HSEsol predicts that Al_Si in a sheet of silicon phosphide (1 out of 32) has a theoretical widest DOS gap near the Fermi level E_F of 1.288 eV, a total magnetization of the cell of 1 μ_B and a maximum spin magnetic moment on a single atom of 0.081 μ_B. hybrid DFT (HSE06) gives neutral Se_Ge (site 1 of 4) in Sn4Ge4SeTe7 [P1, no. 1] (32 atoms/cell) a theoretical widest DOS gap near the Fermi level E_F of 0.335 eV and a theoretical HOMO-LUMO gap of 0.000 eV. hybrid DFT (HSE06) predicts that a neutral Zn-on-Mg antisite (site 2 of 2) in Mg2Cd3ZnTe6 [Cm] (36-atom cell) has a theoretical widest DOS gap near the Fermi level E_F of 1.965 eV and a theoretical HOMO-LUMO gap of 1.965 eV. r2SCAN+rVV10 gives C_N in VNCl4 [P-1, no. 2] (1 out of 6) a theoretical widest DOS gap near the Fermi level E_F of 0.783 eV and a theoretical HOMO-LUMO gap of 0.783 eV. hybrid DFT (HSE06) predicts that neutral V_N (next to 2 Al, 3 In and 1 Sc) in Sc4In3AlN8 [Pm, no. 6] (32 atoms/cell) has a theoretical widest DOS gap near the Fermi level E_F of 1.217 eV and a theoretical HOMO-LUMO gap of 0.000 eV. hybrid DFT (HSE06) predicts that Lu substituting for Sr (site 1 of 2) in Sr6S5Se [C2/m] (1 in 24) (remark: doubtful: the step to a band edge, which was taken from another method's bands, may not hold here) has a theoretical widest DOS gap near the Fermi level E_F of 3.283 eV. optB88-vdW gives Sr3Al3Ge2SbO14 [P321, no. 150] a theoretical widest DOS gap near the Fermi level E_F of 3.718 eV and a theoretical HOMO-LUMO gap of 3.718 eV. hybrid DFT (HSE06) gives In7P4As3 [R3m, no. 160] a theoretical widest DOS gap near the Fermi level E_F of 0.807 eV and a theoretical HOMO-LUMO gap of 0.807 eV. r2SCANh gives Pb_Sn in HfSnPtS6 [P3m1, no. 156] (1 out of 4) a theoretical widest DOS gap near the Fermi level E_F of 0.850 eV and a theoretical HOMO-LUMO gap of 0.850 eV. PBEsol+D3(BJ) predicts that N2H3I3 [P2_1/m, no. 11] has a theoretical widest DOS gap near the Fermi level E_F of 0.867 eV and a theoretical HOMO-LUMO gap of 0.867 eV. PBE0 gives ordered In0.5Ga0.5P [P3m1, no. 156] a theoretical widest DOS gap near the Fermi level E_F of 2.355 eV and a theoretical HOMO-LUMO gap of 2.355 eV. Experimentally, In0.5Ga0.5P (alloy, F-43m) has a band gap of 1.9 eV (295 K). B3PW91 gives MgSn4Te5 [C2/m, no. 12] (remark: doubtful) a theoretical widest DOS gap near the Fermi level E_F of 0.686 eV and a theoretical HOMO-LUMO gap of 0.686 eV. GAM predicts that Mg3Nb6O11 [P-3m1, no. 164] has a theoretical widest DOS gap near the Fermi level E_F of 0.310 eV and a theoretical HOMO-LUMO gap of 0.310 eV. RS-DDH gives a neutral O vacancy (6-fold site) in KH3O2 [P21/c] (24-atom cell) a theoretical widest DOS gap near the Fermi level E_F of 8.638 eV and a theoretical HOMO-LUMO gap of 8.638 eV. GW (G0W0 from r2SCAN) gives CsMg3CdAs3 [Pmm2, no. 25] a theoretical widest DOS gap near the Fermi level E_F of 1.702 eV and a theoretical HOMO-LUMO gap of 1.702 eV. DD-r2SCANH gives a neutral H vacancy in BaHAt [P4/nmm] (24-atom cell) a theoretical widest DOS gap near the Fermi level E_F of 2.136 eV, a theoretical HOMO-LUMO gap of 1.947 eV, a total magnetization of the cell of 1 μ_B and a maximum spin magnetic moment on a single atom of 0.025 μ_B. DSH gives neutral V_Sn in Pb3SnS4 [P2_1/m, no. 11] (32 atoms/cell) a theoretical widest DOS gap near the Fermi level E_F of 0.559 eV and a theoretical HOMO-LUMO gap of 0.559 eV. SOGGA11 predicts that Ga6TeSe2S3 [P3m1] has a theoretical widest DOS gap near the Fermi level E_F of 0.369 eV and a theoretical HOMO-LUMO gap of 0.369 eV. hybrid DFT (HSE06) gives YSc4InN6 [Pm, no. 6] a theoretical widest DOS gap near the Fermi level E_F of 1.560 eV and a theoretical HOMO-LUMO gap of 1.560 eV. r2SCAN+D3(BJ) predicts that neutral O_i in Sc5AlN6 [Pmmm, no. 47] (48 atoms/cell) has a theoretical widest DOS gap near the Fermi level E_F of 0.612 eV and a theoretical HOMO-LUMO gap of 0.612 eV. BEEF-vdW predicts that TlZnCl3 [Cc] has a theoretical widest DOS gap near the Fermi level E_F of 4.381 eV and a theoretical HOMO-LUMO gap of 4.381 eV. evGW0@r2SCAN predicts that Mg2Sn2PAs3 [C2, no. 5] has a theoretical widest DOS gap near the Fermi level E_F of 1.447 eV and a theoretical HOMO-LUMO gap of 1.447 eV. M06 predicts that neutral Se_Te (site 3 of 5) in ordered Sb2Se0.5Te2.5 [Cm, no. 8] (30 atoms/cell) has a theoretical widest DOS gap near the Fermi level E_F of 1.195 eV and a theoretical HOMO-LUMO gap of 1.195 eV. evGW0@r2SCAN gives Sn_Ge in lithium niobate-type zinc metagermanate (1 out of 8) a theoretical widest DOS gap near the Fermi level E_F of 3.975 eV and a theoretical HOMO-LUMO gap of 3.975 eV.